Computed values

rhombohedral CdHgS2 [R3m, No. 160], +1% uniaxial strain along [11-20] by PET-MAD-S 1.6 (machine-learned potential) (remark: without LO-TO splitting) -> ω_max(Γ) 288 cm⁻¹
tetragonal Au2In [I4/mmm, No. 139] by GGA-PBEsol -> density of states within about 0.2 eV of the Fermi energy 0.325 states/eV per atom, VRH shear modulus G 18.96 GPa, E_Hill 53.92 GPa, C11 115.1 GPa, C12 99.16 GPa, C13 108.4 GPa
orthorhombic Fe3Co5 [Pmm2, No. 25], -1.6% biaxial strain in the (010) plane by GGA-PBEsol (remark: doubtful) -> magnetization M 0.78 μB/atom
monoclinic ZnCd2Hg3S3Te3 [Cm, No. 8], -1% biaxial strain in the (001) plane by PBE0 -> computed energy gap 0.78 eV
HfZr3Si4 [Pmmn] by GGA-PBEsol -> density 6.681 g/cc, mean distance to the closest neighbouring atom 2.712 Å, lattice parameter a 3.877 Å, b 7.566 Å, lattice parameter c 9.567 Å, d_avg (Zr site to first-shell neighbours) 2.942 Å
monoclinic Mg7ZnO8 [P2/m, No. 10], +2.4% shear strain between [100] and [010] by PET-OMat-S (machine-learned potential) -> strain energy per atom 1.974 meV/atom, shear stress 2.734 GPa
β-Si3N4, at 9 GPa by PBE+D3(BJ) -> computed smallest direct gap 4.478 eV; vs experiment: Si3N4 (γ, spinel, Fd-3m) at ambient pressure: band gap = 5.05 eV
monoclinic Ni2GeSi [P21, No. 4], -1.6% biaxial strain in the (001) plane by GGA-PBEsol -> longest Ni–X distance (X = first-shell neighbor) 2.956 Å, strain component in the direction normal to (001) 2.672 %
orthorhombic ZrTaSi2 [Pmc21, No. 26] by PW91 (remark: doubtful: it includes the strain energy of another functional's geometry) -> E_f -0.63 eV atom⁻¹
monoclinic Al7Ga2P3As6 [Cm, No. 8], -4.5% uniaxial strain along [100], other dimensions held by HSE06@PBE -> computed energy gap 1.58 eV
orthorhombic SrCaTi2O6 [Cmmm, No. 65], -2% biaxial strain in the (001) plane by r²SCAN -> average in-plane stress (tensile positive) -6.865 GPa
trigonal Pb2NiSe2Te [P3m1, No. 156] by r²SCAN -> density of states within about 0.2 eV of the Fermi energy 0.509 states/eV per atom
trigonal InGaBP3 [P3m1, No. 156] by PET-OMAD-S (machine-learned potential) -> E_f -0.04 eV atom⁻¹
SbNbTe4, sheet, +1% uniaxial strain in its plane, at right angles to a shortest lattice vector by GGA-PBEsol (remark: doubtful) -> work function Φ 4.40 eV
TiTaSi4 [P21/m], +0.5% biaxial strain in the (001) plane by DFT-LDA -> lattice parameter a 7.027 Å, b 3.575 Å, lattice parameter c 6.995 Å, density 6.661 g/cc, mean distance to the closest neighbouring atom 2.489 Å, shortest Ta–neighbor distance in the first coordination shell 2.603 Å
Pb2Au3Sb3O8 [R32] by GGA-PBE (remark: doubtful) -> E_f -0.55 eV atom⁻¹
A15 Nb3Al [Pm-3n] by PET-OMat-S (machine-learned potential) -> E_f -0.18 eV atom⁻¹; vs experiment: formation enthalpy = -77 kJ/mol (powder, 298 K, Knudsen effusion vapour pressure)
cotunnite-type CaH2 by GGA-PBE -> low-frequency dielectric constant 11.7
Mo [Im-3m] by GGA-PBE -> lattice parameter a 3.159 Å, density 10.10 g/cc, mean distance to the closest neighbouring atom 2.736 Å; vs experiment: a = 3.147 Å (bcc, 293 K), density = 10.22 g/cm³ (at STP)
monoclinic HfVO4 [P21/c, No. 14] by r²SCAN (remark: doubtful: it includes the strain energy of another functional's geometry) -> E_f -3.12 eV atom⁻¹
tetragonal RuRh2CoAl4 [P4mm, No. 99], -2.25% biaxial strain in the (001) plane, other dimensions held by WC -> density of states within about 0.2 eV of the Fermi energy 0.278 states/eV per atom
FeSe, sheet, -1.5% biaxial strain in its plane by GGA-PBE (remark: doubtful; without LO-TO splitting) -> ω_max(Γ) 339 cm⁻¹
LaYAl2O6 [R32], +3.6% uniaxial strain along [11-20], other dimensions held by DFT-LDA (remark: doubtful: the cells may differ in a second way, such as a distortion that only some of them made, so their differences needn't come from the stated change) -> harmonic mean of the directional hole effective masses 1.027 mₑ
WMo3O12 [Pm], +0.75% biaxial strain in the (001) plane by rev-vdW-DF2 -> lattice parameter a 3.898 Å, b 3.749 Å, lattice parameter c 14.00 Å, density 5.385 g/cc, mean distance to the closest neighbouring atom 1.780 Å, shortest W–neighbor distance in the first coordination shell 1.711 Å